Calculations on half-Heusler YPtSb (under biaxial strain of +2% in the (001) plane) with r2SCAN+SOC (remark: without LO-TO splitting) yield a highest zone-center phonon of 187 cm-1.
With r2SCAN meta-GGA, we obtain for half-Heusler LuNiSb in F-43m (+3.6% biaxial strain in the (111) plane) (remark: without LO-TO splitting) a highest zone-center phonon of 196 cm-1.
Calculations on the barium aluminum hafnium oxide BaAl₂HfO₆ in R32, no. 155 (in the unit cell of BaAl₂TiO₆) with GGA-PBEsol (remark: without LO-TO splitting) yield a highest zone-center phonon of 768 cm-1.
Calculations on the scandium aluminum arsenide ScAlAs₂ in P3m1, no. 156 with GGA-PBE (remark: without LO-TO splitting) yield a highest zone-center phonon of 318 cm-1.
Calculations on In₆PAs₅ in P3m1, no. 156 with PET-OMAD-S (machine-learned potential) (remark: without LO-TO splitting) yield a highest zone-center phonon of 310 cm-1.
With PET-OMat-S+D3(BJ) (machine-learned potential), we obtain for InGaSeTe in R3m (+2.4% biaxial strain in the (0001) plane, other dimensions held) (remark: without LO-TO splitting) a highest zone-center phonon of 239 cm-1.
As measured, ZrO2 (tetragonal, P42/nmc) at ambient pressure has a highest zone-centre phonon of 648 cm⁻¹ (powder, Raman spectroscopy). With rigid-ion Morse (force field), we obtain for t-ZrO₂ (5 GPa) (remark: doubtful: this method may have relaxed the cell to another structure than the given one; without LO-TO splitting) a highest zone-center phonon of 732 cm-1.
With PET-OMat-S (machine-learned potential), we obtain for the zirconium cobalt phosphide ZrCoP in F4̄3m, no. 216 (remark: without LO-TO splitting) a highest zone-center phonon of 297 cm-1.
Calculations on Sc₂Ge₂Te₅ in P3̄m1, no. 164 with rVV10 (remark: without LO-TO splitting) yield a highest zone-center phonon of 227 cm-1.
Experimentally, S (orthorhombic S8, Fddd) has a highest zone-centre phonon of 470 cm⁻¹ (powder, Raman). With GGA-PBEsol, we obtain for S in P3₁21, no. 152 (remark: without LO-TO splitting) a highest zone-center phonon of 473 cm-1.
Calculations on the strontium calcium fluoride SrCaF₄ in R3̄m, no. 166 (under biaxial strain of -1.5% in the (0001) plane) with GGA-PBE (remark: without LO-TO splitting) yield a highest zone-center phonon of 319 cm-1.
Calculations on the lead oxide PbO in P4/nmm, no. 129 (in the unit cell of SnO) with PBE+D3(BJ) (remark: without LO-TO splitting) yield a highest zone-center phonon of 478 cm-1.